Computed values

crystal & space group & method & remark & bulk modulus [GPa] & experiment \\
\hline
Al2PAs & R3m & DFT (PBE) & - & 75 & - \\
HfTi$_{4}$Nb$_{2}$N$_{7}$ & R3m, no. 160 & MACE-MPA-0 (machine-learned potential) & - & 270 & - \\
TaC & F-43m & PET-OMat-S (machine-learned potential) & - & 220 & TaC (Fm-3m): bulk modulus 330 GPa (298 K, isothermal) \\
Y3TlZnP4 & P-43m & DFT (LDA) & - & 47 & - \\
α-GaN & - & GFN1-xTB (tight binding) & - & 98 & bulk modulus 195 GPa (wurtzite) \\
wurtzite-stannite Ag$_{2}$ZnSnS$_{4}$ & - & DFT (r2SCAN) & - & 60 & - \\
Ba$_{2}$SrTi$_{3}$O$_{9}$ & Cm, no. 8 & SevenNet-l3i5 (machine-learned potential) & - & 99 & - \\
ScIn$_{2}$GaO$_{6}$ & R3, no. 146 & SevenNet-l3i5+D3(BJ) (machine-learned potential) & - & 171 & - \\
CuCo$_{7}$ & P4/mmm, no. 123 & SevenNet-l3i5 (machine-learned potential) & - & 156 & - \\
CdZnSSe & Pmm2, no. 25 & DFT (r2SCAN) & - & 63 & - \\
PbSe & Cmcm & GFN1-xTB (tight binding) & doubtful: it relaxed to a cell whose proportions differ from the given one's by over 8% & 52 & PbSe (rock salt, Fm-3m): bulk modulus 47.9 GPa (298 K, high-pressure neutron powder diffraction) \\
Rb$_{4}$SrSe$_{2}$F$_{2}$ & P4/mmm, no. 123 & PET-MAD-S 1.6+D3(BJ) (machine-learned potential) & - & 13 & - \\
NaCl-type YSb & - & r²SCAN+SOC & - & 64 & bulk modulus 58 GPa (synchrotron powder X-ray diffraction under pressure) \\
TaNbMo$_{2}$P$_{4}$ & P3m1, no. 156 & SevenNet-l3i5 (machine-learned potential) & - & 209 & - \\
CdGa$_{2}$S$_{4}$ & Fd$\bar{3}$m, no. 227 & PET-MAD-S 1.6+D3(BJ) (machine-learned potential) & - & 85 & - \\
In$_{3}$PSb$_{2}$ & Cmcm, no. 63 & MACE-MPA-0 (machine-learned potential) & - & 41 & - \\
rocksalt SnS & - & DFT (PBEsol) & - & 61 & SnS (Pnma): bulk modulus 36.6 GPa (synchrotron powder XRD under pressure) \\
ZrSiO4 & P-421m & MACE-MPA-0 (machine-learned potential) & - & 203 & ZrSiO4 (I41/amd): bulk modulus 224.5 GPa (single crystal, isothermal) \\
Au & Fm-3m & DFT (LDA) & - & 196 & bulk modulus 169 GPa (298 K) \\
Al$_{2}$SbAs & P$\bar{4}$m2, no. 115 & DFT (PBEsol) & - & 62 & - \\
TiNb$_{2}$MoN$_{4}$ & P3m1, no. 156 & DFT (PBEsol) & - & 334 & - \\
Ta7Nb & Im-3m & PET-MAD-S 1.6 (machine-learned potential) & - & 132 & - \\
Ge$_{4}$SSe$_{2}$Te & Pm, no. 6 & DFT (LDA) & - & 38 & - \\
TmMn$_{2}$B$_{2}$C & I4/mmm, no. 139 & SevenNet-l3i5 (machine-learned potential) & doubtful: it relaxed to a cell whose proportions differ from the given one's by over 8% & 173 & - \\